Eu2Pd2Ag in C2/c was studied in PBEsol, where its net magnetic moment μ equals 2.8 μB per atom.
Within PBEsol, CsKCu2C4 in P4/mmm is found to have an electron band mass of 0.48 m_0.
Hf2Ni3CuAl2 in P3m1 was studied in LDA (remark: doubtful: it includes the strain energy of another functional's geometry), where its formation energy per atom equals -0.6 eV/atom.
Within r2SCAN, La3AlO6 in R-3 (at 9 GPa) is found to have a V/N of 13 Å3/atom.
Within HSE06+D3(BJ), Hf2VS2Se4 in P-3m1 (ε_[0001] = -0.8%, uniaxial) is found to have a V/N of 21 Å3/atom.
Na2AuCoO4 in Pm (biaxially strained by -2% in the (100) plane) was studied in HSE06, where its net magnetic moment μ equals 0.0 μB per atom.
Within HSE12s, Sn3Cl2Br4 in P-3m1 is found to have a theoretical bandgap energy of 2.8 eV.
Within HSE06, Al4B2N4AsP in Cm is found to have a theoretical bandgap energy of 1.4 eV.
Within PBEsol, NaNCO in R3m (-2.4% biaxial strain in the (0001) plane) is found to have a m_h* (harmonic average over directions) of 2.319 m_0, an E(ε) − E(0) of 2.629 meV atom⁻¹ and an average in-plane stress (tensile positive) of -1.037 GPa.
fluorite-type PtSn2 was studied in optB88-vdW, where its DOS within ~0.2 eV of E_F equals 0.374 states/eV per atom and its average Fermi velocity equals 8.851 10⁵ m/s.
Within HSE06, Sc2In2AlN5 in R3m (R3m ordering, 12% unlike pairs) (remark: doubtful: it includes the strain energy of another functional's geometry) is found to have an energy measured from that of the R-3m ordering with an unlike-pair fraction of 0% of 4.645 meV atom⁻¹.
Within r2SCAN, TaMo15 in Pm-3m is found to have a lattice constant a of 6.317 Å, a volumetric mass density of 10.68 g/cm^3, an average nearest-neighbour interatomic distance of 2.727 Å, a shortest Ta–neighbor distance in the first coordination shell of 2.751 Å and a longest Ta–neighbour distance in the first coordination sphere of 2.751 Å.
Within LDA (VWN), Pb2SeTe in P4/mmm (remark: doubtful: the gap is so narrow that the bands may be crossed or inverted) is found to have a theoretical minimum direct energy gap of 0.092 eV. When PbSe0.5Te0.5 (alloy, Fm-3m) is measured, the band gap is 0.3 eV (300 K, optical gap).
Within r2SCAN+rVV10, MoMnAs in P4/nmm is found to have a DOS within ~0.4 eV of E_F of 0.468 states/eV per atom and a total-energy difference E − E(ordered F-43m) of 329.7 meV atom⁻¹.
Al4P3Bi in I-42m (on the lattice of Ga4P3Bi) was studied in GFN1-xTB (tight binding), where its G_H equals 25.07 GPa, its E_VRH equals 63.80 GPa, its C11 equals 70.69 GPa, its C12 equals 35.12 GPa, its C13 equals 34.46 GPa and its C33 equals 71.48 GPa.
Within r2SCAN, Co5Al3 in P3m1 is found to have a DOS within ~0.2 eV of E_F of 0.603 states/eV per atom, a spin polarization near the Fermi level of -55.51 % and a maximum site-projected spin moment of 2.025 Bohr magnetons.
In5N3As2 in C2 was studied in PET-OMat-S (machine-learned potential) (remark: without LO-TO splitting), where its highest optical phonon frequency at Γ equals 477 cm^-1.
Within MS-PBEl, TiRu5Al4 in P4/mmm is found to have a DOS within ~0.2 eV of E_F of 0.731 states/eV per atom.
Within PBEsol+DMFT, HfNbIr6 in Fm-3m is found to have a maximum PM-phase persistent d-shell moment of 0.000 Bohr magnetons, a maximum equal-time d-shell moment of 1.695 Bohr magnetons and a quasiparticle mass renormalization of 1.004.
SrSbVO5 in P-1 (-3% biaxial strain parallel to (100), zero out-of-plane strain) was studied in PBEsol, where its electron band mass equals 2.55 m_0.
SrCo4P3 in P4/mmm was studied in PBEsol, where its formation energy per atom equals -0.8 eV/atom.
Within HISS, Fe5Co6In in Immm is found to have a net magnetic moment μ of 2.1 μB per atom.
Ruddlesden-Popper Ba2SnO4 in I4/mmm was studied in r2SCAN, where its V/N equals 16 Å3/atom. In the lab, it shows a volume of 16.17 Å³/atom (diffraction).
SnB2VO6 in R-3 (ε_[0001] = -1.6%, uniaxial) was studied in SevenNet-l3i5 (machine-learned potential), where its V/N equals 11 Å3/atom.